Computed values

Formula & Symmetry & System & experiment & Functional & Remark & Result \\
\hline
Sr$_2$MnNiO$_6$ & #123 & - & - & HSEsol & - & largest local magnetic moment (spin contribution) 2.717 Bohr magnetons \\
TaNb$_5$As$_6$ & #187 & - & - & PBEsol & - & atomic volume 17 Å³/atom \\
Bi2PbSnO6 & Pmm2 & - & - & SevenNet-l3i5 (machine-learned potential) & - & lowest optical-branch frequency at the BZ center (negative for an imaginary mode) -160.2 1/cm \\
TiTaNi4 & F-43m & - & - & PBE & - & atomic volume 13 Å³/atom \\
AgGaSSe & #7 & ordered P1 structure with 50% unlike-atom pairs & - & PBE & - & atomic volume 24 Å³/atom \\
CdSnSb$_2$ & #122 & (001)-plane biaxial strain: -0.75% & - & optB88-vdW & - & atomic volume 37 Å³/atom \\
SnWO$_5$ & #6 & - & - & PBE & - & calculated min. direct gap 0.830 eV \\
ordered In$_{0.5}$Ga$_{0.5}$N & #156 & (0001)-plane biaxial strain: -2% & In0.5Ga0.5N (alloy, wurtzite, P63mc): band gap 1.75 eV (film, 295 K, optical absorption) & HSE06@PBE & - & calculated min. direct gap 1.346 eV \\
Cd$_2$ZnSTe$_2$ & #156 & - & - & PBE & - & cell parameter a 4.405 angstrom; cell length c 10.96 angstrom; density 5.208 g cm⁻³; average nearest-neighbour interatomic distance 2.662 angstrom \\
NbV3O8 & Cmmm & - & - & PET-OMat-S (machine-learned potential) & without LO-TO splitting & highest optical phonon frequency at Γ 803 1/cm \\
chalcopyrite AGSe & #122 & -1.6% uniaxial deformation along [100] & unstrained AgGaSe2 (I-42d): band gap 1.7 eV (optical absorption edge) & PBE+D3(BJ) & - & calculated min. direct gap 0.291 eV \\
Zr4AlPb & P-6m2 & - & - & rSCAN & - & calculated band gap 0.0 eV \\